## ordered Rb0.5Na0.5CdBi in Amm2, #38
r2SCAN results
density: 6.03 g/cm³
energy above competing phases: 35 meV/atom
cohesive energy: 1.77 eV/atom
states at Fermi level: 0.016 per eV per atom

## kesterite-type Cu2ZnSnS4
r²SCAN+rVV10 results
volume: 19.6 Å³/atom
experiment: volume 20.02 Å³/atom (293 K, diffraction)

## Ti2VSb in P42/mmc
r2SCAN results
volume: 16.9 Å³/atom

## BaCu2Te2 in Pnma
r²SCAN+rVV10 results
density: 6.81 g/cm³
energy above competing phases: 16 meV/atom
cohesive energy: 3.97 eV/atom

## LiCu3O4 in Pm-3n, #223, compare: mixture
LDA against the same mixture results
energy in LDA above the mixture of its competing phases: 3 meV per atom

## Ba2O(O2) in P-6m2, #187
r2SCAN results
net magnetic moment: 0.00 μB/atom

## BeCO3 in P3121
DD-r²SCANH results
excess of the least direct gap over the band gap by DD-r2SCANH: 0.17 eV

## YBO3 in P212121, #19
r2SCAN results
density: 4.18 g/cm³
energy above competing phases: 35 meV/atom
cohesive energy: 7.11 eV/atom

## Na2CrMoO4 in P2/m, #10
r²SCAN+U results
net magnetic moment: 0.00 μB/atom

## α-MnMoO4 in C2/m, #12
r2SCAN results
net magnetic moment: 0.00 μB/atom

## LaNi4PdSb3 in Cmcm, #63, treated as non-magnetic
r2SCAN results
formation energy: -0.47 eV/atom

## CoMnF6 in P-1, #2, transition: Curie
r²SCAN+U fit to orders, mean field results
mean-field Curie temperature by the fit to orders: 375 K